DFT results

Within PBEsol, ordered In0.25Ga0.75N (No. 156) (uniaxial [0001] strain of -3%, laterally clamped) is found to have an electron band mass of 0.13 m_e.
manganese ruthenium indium carbide (Mn3Ru3In2C2) (No. 99) (applied [001]–[110] shear of +3.6%) was studied in LDA, where its calculated bandgap equals 0.0 eV.
Within PBE, intermetallic Fe3PtPdNi (No. 25) is found to have a density of states N(E) averaged over approximately EF ± 0.2 eV of 0.608 states/eV per atom, a spin polarization P close to the Fermi level of -48.81 % and a highest spin moment of any atom of 2.937 Bohr magnetons.
zinc thallium gallium oxide (ZnTlGaO4) (No. 160) (-2% strain applied along the [11-20] axis) was studied in PET-OMAD-S (machine-learned potential), where its mean atomic volume equals 12 A^3/atom.
Experiment gives CuAlO2 (P63/mmc) a volume of 9.99 Å³/atom (diffraction). Within SevenNet-0 (machine-learned potential), 2H-CuAlO2 is found to have a mean atomic volume of 10 A^3/atom.
β-Sn (I41/amd) (+3% biaxial strain in the (001) plane) was studied in PBEsol, where its density of states N(E) averaged over approximately EF ± 0.2 eV equals 0.492 states/eV per atom, its mean Fermi velocity ⟨vF⟩ equals 12.74 10⁵ m/s and its ⟨σ∥⟩ (tension positive) equals 2.988 GPa.
ordered Ge0.5Sn0.25Si0.25O2 (No. 71) ((010) in-plane biaxial strain of -1.6%) was studied in PBE0@PBE, where its calculated bandgap equals 4.9 eV.
Within PET-OMAD-S (machine-learned potential), B5P3Sb2 (No. 160) is found to have a single-crystal elastic constant C44 of 82.99 GPa, a VRH Poisson's ratio of 0.213, a Vickers hardness predicted by an empirical model of 14.40 GPa, a polycrystalline longitudinal sound velocity of 7.503 km s⁻¹, a shear sound speed (polycrystalline) of 4.530 km s⁻¹ and a ΘD (elastic) of 619.3 K.
Measurements on Al0.5In0.5N (alloy, wurtzite, P63mc) find an optical gap of 2.56 eV (film, sputtered on sapphire, degenerate n-type 10^20-10^21 cm-3, Burstein-Moss shifted). ordered Al0.5In0.5N (No. 6) (in the unit cell of ScInN2) was studied in PBEsol, where its calculated bandgap equals 0.7 eV.
TaSiC2 (No. 156) ((10-10) in-plane biaxial strain of +1%) was studied in SevenNet-l3i5 (machine-learned potential), where its mean atomic volume equals 13 A^3/atom.
Experimentally, NaInBr4 (P212121) has a volume of 32.80 Å³/atom (diffraction). sodium indium bromide (NaInBr4) (No. 156) was studied in PBE+D3(BJ), where its mean atomic volume equals 28 A^3/atom.
InAlPSb (Pmm2) (+2% biaxial strain in the (001) plane) was studied in GW (G0W0@PBE), where its calculated min. direct gap equals 0.659 eV.
Within PET-OMat-S (machine-learned potential), α-cristobalite-like CO2 (biaxially strained by -3.6% in the (001) plane, cell otherwise fixed) is found to have a strain energy Es of 25.05 meV per atom and a ⟨σ∥⟩ (tension positive) of -15.47 GPa.
hafnium nitride (HfN) (No. 194) ((0001) in-plane biaxial strain of +1.5%) was studied in PBEsol, where its out-of-plane strain ε⊥ for the (0001) orientation equals -0.663 %.
A freestanding sheet of ordered ZrS0.5Se1.5 was studied in PBE, where its hole eff. mass (directional harmonic avg.) equals 0.169 m_e.
Within WC, gallium scandium nitride (GaSc2N3) (No. 164) is found to have a calculated min. direct gap of 1.957 eV.
intermetallic Ag2InSn (No. 156) (biaxially strained by +1.6% in the (0001) plane, cell otherwise fixed) was studied in PBEsol, where its ⟨σ∥⟩ (tension positive) equals 2.236 GPa.
Within PET-MAD-S 1.6+D3(BJ) (machine-learned potential), B4NP3 (No. 25) is found to have a mean atomic volume of 10 A^3/atom.
Within GLLB-SC, a freestanding sheet of aluminum selenide (AlSe) (-0.75% uniaxial strain along the shortest lattice vector) is found to have a hole eff. mass (directional harmonic avg.) of 0.781 m_e.
Within r2SCAN+D3(BJ)-ATM, Pt3S2Se4 (No. 156) ((0001) in-plane biaxial strain of +1.5%) (remark: doubtful: it relaxed to a cell whose proportions differ from the given one's by over 8%) is found to have a density of states N(E) averaged over approximately EF ± 0.2 eV of 0.059 states/eV per atom, a strain energy Es of 5.103 meV per atom and a ⟨σ∥⟩ (tension positive) of 2.619 GPa.
Within PBE, ordered InAs0.75Sb0.25 (No. 38) (biaxially strained by -4.5% in the (001) plane, cell otherwise fixed) is found to have a calculated bandgap of 0.0 eV.
Within r2SCAN, PtNi3Ge2Si2 (Pm) (at 3 GPa) is found to have a density of states N(E) averaged over approximately EF ± 0.2 eV of 0.301 states/eV per atom.
Within PBE, ordered SnS0.5Se0.5 (No. 166) (R-3m-ordered, unlike-pair fraction 12%) is found to have a formation energy from the elements of -0.4 eV per atom.
intermetallic TiTaMo4 (No. 10) ((001) in-plane biaxial strain of -1.5%) was studied in PET-OMAD-S (machine-learned potential), where its mean atomic volume equals 15 A^3/atom.